With r2SCAN, we obtain for Ag2SiS3 [P21/c] (+2% biaxial strain in the (001) plane) a longest S bond length in the first coordination shell of 2.181 Å and a strain perpendicular to the (001) plane of -2.379 %.
Calculations on orthorhombic Y₄SiGeS₂ [No. 65] with PET-OMat-S (machine-learned potential) yield a Hill shear modulus of 43.65 GPa, an isotropic Young's modulus in the Voigt–Reuss–Hill (VRH) scheme of 109.3 GPa, a polycrystalline Poisson's ratio ν (Hill average) of 0.252, an aggregate compressional wave velocity V_P of 5.322 km/s, a speed of sound (shear waves, polycrystal) of 3.063 km/s and a Debye temperature from elastic constants of 355.0 K.
With PET-OMat-S (machine-learned potential), we obtain for orthorhombic TaSr₂NO₃ [No. 71] (+1.5% isotropic strain within the (001) plane) a volume of 15.3 Å³/atom.
Measurements on HfO2 (P21/c) find a = 5.116, b = 5.172, c = 5.295 Å (on the paper's own axes) and a density of 10.108 g/cm³ (monoclinic, baddeleyite type, 298 K, X-ray density). Calculations on baddeleyite-type hafnia with HSE06 yield a lattice constant a of 5.097 Å, a cell length b of 5.147 Å, a lattice parameter c of 5.267 Å, a volumetric mass density of 10.26 g/cm3, a nearest-neighbor distance averaged over all atoms of 2.065 Å and an angle between the a and c axes of the conventional cell of 99.62 degrees.
Calculations on Ba3ZrTi2O9 [Pmm2] (at 1.5 GPa) with rigid-ion Morse (force field) (remark: doubtful) yield a volume of 13.4 Å³/atom.
Calculations on tetragonal Al₃AgBa [No. 107] with PBEsol (remark: without LO-TO splitting) yield an ω_max(Γ) of 286 cm⁻¹.
With PBEsol, we obtain for monoclinic Ga₂Si₂O₇ [No. 12] (-2.4% axial strain in the [001] direction) a volume of 10.3 Å³/atom.
Calculations on trigonal Al₂Ti₆Ni₃Ir [No. 156] with PBEsol yield a volume of 14.1 Å³/atom.